DFT results

zinc blende AlN co-doped with 12.5% Zn and 12.5% Ge on the cation sites (fully relaxed Al36Zn6Ge6N48 supercell, one special quasi-random structure) was studied in LDA (remark: not checked against measurements), where its lattice constant a equals 4.371 Å.

polar orthorhombic (Pca21) ZrO2 with Ga on 3.12% of the cation sites and V on 3.12% of the cation sites (stress-free, one quasi-random Zr30GaVO64 cell) was studied in r2SCAN+rVV10 (remark: not checked against measurements), where its lattice constant a equals 5.288 Å, its lattice constant b equals 5.047 Å and its lattice parameter c equals 5.073 Å.

Within r2SCAN+rVV10, rutile TiO2 with 2 Al for Ti and 1 O vacancy in 8 formula units (lowest arrangement found, (110) film strained 50% of the way to the lattice of MoO2, space group Cm, the ideal rutile cell's axes a ≤ b) (remark: not checked against measurements; the film keeps a shear from its dopants' order) is found to have an a of 4.626 Å, a lattice parameter b of 4.626 Å and a c of 2.868 Å.

rutile TiO2 with 1 In for Ti and 1 Ta for Ti in 16 formula units (lowest arrangement found, stress-free, space group Cm, the ideal rutile cell's axes a ≤ b) was studied in PBEsol (remark: not checked against measurements; the rutile cell can't hold a distortion that may lower it), where its a equals 4.627 Å, its lattice parameter b equals 4.627 Å, its c equals 2.971 Å, its cell volume per formula unit equals 31.80 Å3 and its maximum lattice angle deviation from 90° equals 0.1 deg.

cubic rocksalt (B1) Al0.67Sc0.33N with magnesium and titanium substituting 4.17% and 4.17% of the cations, respectively (fully relaxed Al28Sc16Ti2Mg2N48 supercell, one special quasi-random structure) was studied in r2SCAN+rVV10 (remark: not checked against measurements), where its lattice constant a equals 4.231 Å.

zinc-blende-phase Al0.75Sc0.25N alloyed with As on 8.33% of the anion sublattice (fully relaxed Al36Sc12N44As4 supercell, one special quasi-random structure) was studied in r2SCAN+rVV10 (remark: not checked against measurements), where its lattice constant a equals 4.578 Å.

Within r2SCAN, layered hexagonal (held flat) AlN with Mg on 12.5% of the cation sites and Ge on 12.5% of the cation sites (stress-free, one quasi-random Al36Mg6Ge6N48 cell) (remark: not checked against measurements) is found to have a lattice constant a of 3.324 Å and a lattice parameter c of 4.210 Å.

Within LDA, cubic rocksalt (B1) AlN with lithium and tantalum substituting 16.7% and 16.7% of the cations, respectively (fully relaxed Al32Li8Ta8N48 supercell, one special quasi-random structure) (remark: not checked against measurements) is found to have a lattice constant a of 4.107 Å.

Within PBEsol, zinc blende AlN with Be on 12.5% of the cation sites and Zr on 12.5% of the cation sites (stress-free, one quasi-random Al36Be6Zr6N48 cell) (remark: not checked against measurements) is found to have a lattice constant a of 4.407 Å.

Within HSE06, ZnO (wurtzite), Ge content 2.08% of cation sites, compensating cation vacancies 2.08% of cation sites (fully relaxed Zn46GeO48 supercell, one special quasi-random structure) (remark: not checked against measurements) is found to have a lattice constant a of 3.253 Å and a lattice parameter c of 5.218 Å.

Within LDA, rutile TiO2 with 2 Ga for Ti and 1 O vacancy in 8 formula units (lowest arrangement found, (110) film clamped to the lattice of RuO2, space group P1, the ideal rutile cell's axes a ≤ b) (remark: not checked against measurements; for one orientation of the dopants; the film keeps a shear from its dopants' order) is found to have an a of 4.453 Å, a lattice parameter b of 4.463 Å and a c of 3.078 Å.

anion-site As-doped (2.08%) layered hexagonal AlN, constrained flat (relaxed lattice, Al48N47As simulation cell) was studied in LDA (remark: not checked against measurements), where its lattice constant a equals 3.293 Å and its lattice parameter c equals 4.154 Å.

Experiment gives RuSi (Pm-3m) at ambient pressure a = 2.913 Å (powder). RuSi in Pm-3m (at a constant hydrostatic tensile stress of 2 GPa) was studied in r2SCAN, where its a equals 2.920 Å.

Si in P6_3/mmc (hex-diamond (2H) structure) was studied in r2SCAN, where its a equals 3.829 Å and its c equals 6.337 Å.

Within r2SCAN+rVV10, the polar Pca2₁ phase of ZrO2 doped with C on 1.56% of anion sites and compensated by vacancies on 1.56% of O sites (relaxed lattice, Zr32CO62 simulation cell) (remark: not checked against measurements) is found to have a lattice constant a of 5.248 Å, a lattice constant b of 5.083 Å and a lattice parameter c of 5.105 Å.

Within LDA, GaN in the flat-layer P6_3/mmc-type hexagonal structure (planarity imposed), with Zn on 8.33% and Si on 8.33% of cation sites (on a wurtzite-phase (0001) template at +2% epitaxial strain, single quasirandom Ga40Zn4Si4N48 supercell) (remark: not checked against measurements) is found to have a lattice constant a of 3.201 Å and a lattice parameter c of 4.776 Å.